Calculated properties

HSE06 run on Rb2NiSb2 (Cmcm) finished: calculated band-gap energy = 1.20 eV
HSE06 run on Pb3S2I2 (C2/m) finished: calculated band-gap energy = 1.91 eV
r2SCAN run on KNa2P (potassium sodium phosphide) (Fm-3m, no. 225) finished: calculated band-gap energy = 1.65 eV
HSE06 run on InSnGeTe (R-3m) finished: calculated band-gap energy = 0.31 eV
HSE06+D3 run on NO2Br (Pnma, no. 62) finished: calculated band-gap energy = 4.09 eV
HSE06 run on CsLi2BP2 (I4/mmm, no. 139) finished: calculated band-gap energy = 2.44 eV
r²SCAN+rVV10 run on Ca3B2O4F4 (C2, no. 5) finished: calculated band-gap energy = 6.10 eV
an optimally tuned hybrid with spin-orbit coupling run on LaTiTaO6 (lanthanum titanium tantalum oxide) (C2, no. 5) finished: calculated band-gap energy = 5.66 eV
HSE06 run on CaBe(OH)4 (I222) finished: calculated band-gap energy = 6.66 eV
HSE06 run on PbThF6 (lead thorium fluoride) (P-6, no. 174) finished: calculated band-gap energy = 7.06 eV
G0W0 with spin-orbit coupling run on NaSr4Sb3O12 (P2_1/c, no. 14) finished: calculated band-gap energy = 4.80 eV
HSE06+D3 run on rhombohedral CsGeBr3 (R3m) finished: calculated band-gap energy = 1.56 eV
HSE06 run on Lu3O4I (Cmcm, no. 63) finished: calculated band-gap energy = 5.51 eV
r²SCAN+U run on PbFeF7 (lead iron fluoride) (P2_1, no. 4) finished: calculated band-gap energy = 2.48 eV
HSE06 run on RbBaAlF6 (rubidium barium aluminum fluoride) (F-43m, no. 216) finished: calculated band-gap energy = 9.91 eV
HSE06 run on Cs2ThUTe6 (cesium thorium uranium telluride) (Fm-3m, no. 225) finished: calculated band-gap energy = 0.00 eV
PBE run on Na2CrSe2 (sodium chromium selenide) (Cmcm, no. 63) finished: calculated band-gap energy = 0.91 eV
r2SCAN run on Ag3F8 (silver fluoride) (P-1, no. 2) finished: calculated band-gap energy = 0.76 eV
HSE06 run on intermetallic CsKPt (Pnma, no. 62) finished: calculated band-gap energy = 2.14 eV
r²SCAN+U run on KVWBr6 (P3) finished: calculated band-gap energy = 3.21 eV
r2SCAN run on Ta2V3B4 (tantalum vanadium boride) (Immm, no. 71) finished: calculated band-gap energy = 0.00 eV
HSE06 run on Rb2SiH6 (Fm-3m, no. 225) finished: calculated band-gap energy = 3.22 eV
r²SCANh run on lanthanum cobaltate (P-1, no. 2) finished: calculated band-gap energy = 1.79 eV; vs experiment: LaCoO3 (perovskite, R-3c): band gap = 0.5 eV (low-spin state, t2g to eg gap)
HSE06 run on CsCdAuS2 (cesium cadmium gold sulfide) (Cmme, no. 67) finished: calculated band-gap energy = 3.08 eV; vs experiment: CsCdAuS2 (phase not stated): band gap = 3.0 eV
HSE06 run on TiAs2S5 (C2) finished: calculated band-gap energy = 0.73 eV
r²SCANh run on LiCd2AlO4 (lithium cadmium aluminum oxide) (I-4, no. 82) finished: calculated band-gap energy = 2.74 eV
HSE06 run on Sb4Se3S3 (Pmc21) finished: calculated band-gap energy = 1.50 eV; vs experiment: Sb4Se3S3 (alloy, Pnma): band gap = 1.33 eV (nanostructure, optical absorption)
HSE06 run on zinc thioindate (I-42m, no. 121) finished: calculated band-gap energy = 1.74 eV; vs experiment: ZnIn2S4 (phase not stated): optical gap = 2.47 eV (powder, direct Tauc plot, sample DI-120 prepared at 120 C, diffuse reflectance)
HSE06 run on Na3Au(N3)2 (P-3m1, no. 164) finished: calculated band-gap energy = 1.15 eV
HSE06 run on Cs2HgPdCl6 (cesium mercury palladium chloride) (I4/mmm, no. 139) finished: calculated band-gap energy = 2.90 eV
HSE06 run on intermetallic LiBaBi (P4/nmm, no. 129) finished: calculated band-gap energy = 0.64 eV
r²SCAN+U run on CoFeGaO4 (cobalt iron gallium oxide) (P4_122, no. 91) finished: calculated band-gap energy = 1.71 eV